We ran DFT (PBEsol) on the Ag3Cu(1 0 0) surface (No. 129) (7.1 Å film) and found that its work function is 4.3 eV.

When the (100) surface of Zr4TiIn3 (I4/mmm) (6.5 Å film) is calculated with DFT (LDA), the work function is 4.1 eV.

When a (11-20)-cut slab of LiYbPb (about 10 Å thick) is calculated with DFT (PBEsol), the work function is 3.5 eV.

When the Ir2Rh(0 0 1) surface (No. 71) (4.0 Å film) is calculated with DFT (LDA), the work function is 4.9 eV.

We ran HISS+SOC on the BaInGa2Ge(1 0 0) surface (No. 5) (7.2 Å film) (remark: doubtful) and found that its work function is 3.8 eV.

When a two-dimensional (2D) nanosheet of Nb2CSe2 (No. 166) (2 layers) is calculated with r2SCAN+rVV10 (remark: doubtful: the differences between the cells may be largely numerical noise or rounding), the work function is 5.2 eV.

We ran DFT (PBEsol) on a (101) film of LaYAu4 (about 10 Å thick, with Ag for the outermost Au) and found that its work function is 4.0 eV.

We ran r2SCAN+rVV10 on the tetragonal FeSi2(0 0 1) surface (5.1 Å film) and found that its work function is 5.3 eV. In the lab, FeSi2 (Cmce) shows a work function of 4.7 eV (film, ultraviolet photoelectron spectroscopy).

When the Pd3Ni(0001) surface (No. 194) (6.6 Å film) is calculated with DFT (LDA), the work function is 5.5 eV.

We ran DFT (LDA) on the TaNb2Co9(0001) surface (No. 166) (18.5 Å film) and found that its work function is 4.8 eV.

We ran DFT (PBEsol) on the YCoAl2(0 0 1) surface (No. 63) (3.5 Å film) and found that its work function is 3.7 eV.

When the TaW5Mo6(0 0 1) surface (No. 71) (20.1 Å film) is calculated with hybrid DFT (HSE06), the work function is 4.7 eV.

When the IrCoCuAl(1 1 0) surface (No. 216) (6.2 Å film) is calculated with DFT (PBEsol), the work function is 5.0 eV.

We ran DFT (r2SCAN) on the AuBi(1 1 0) surface (No. 225) (6.2 Å film) (remark: doubtful: the k-mesh, or the interpolation on it, may be too coarse) and found that its work function is 4.4 eV.

When the SrMg4(1 1 0) surface (No. 87) (20.3 Å film) is calculated with BLYP, the work function is 3.3 eV.

We ran DFT (PBEsol) on the InNiSb(1 1 0) surface (No. 216) (4.4 Å film) (remark: doubtful) and found that its work function is 4.4 eV.

When the RuWO5(1 0 0) surface (No. 51) (9.6 Å film) is calculated with DFT (r2SCAN), the work function is 4.5 eV.

We ran DFT (PBEsol) on the Mg2ZrRh(1 1 0) surface (No. 99) (6.9 Å film) and found that its work function is 3.9 eV.

When the (100) surface of CoPtCu2 (I4/mmm) (5.5 Å film) is calculated with DFT (r2SCAN), the work function is 4.7 eV.

When the Rh2NiZn3(10-10) surface (No. 164) (7.2 Å film) is calculated with HSE12s, the work function is 4.5 eV.

We ran TM on the CrAl3(0001) surface (No. 194) (4.5 Å film) (remark: doubtful) and found that its work function is 4.4 eV.

We ran r2SCAN+D3(BJ)-ATM on the Y2InSn2(1 0 0) surface (No. 127) (15.4 Å film) and found that its work function is 3.4 eV.

We ran DFT (PBEsol) on the TiCuAl2(11-20) surface (No. 166) (5.6 Å film) and found that its work function is 3.9 eV.

We ran hybrid DFT (HSE06) on a (100)-cut slab of Y2IrSi2 (about 13 Å thick (on the ordered crystal's own axes), with La for the outermost Y) and found that its work function is 2.9 eV.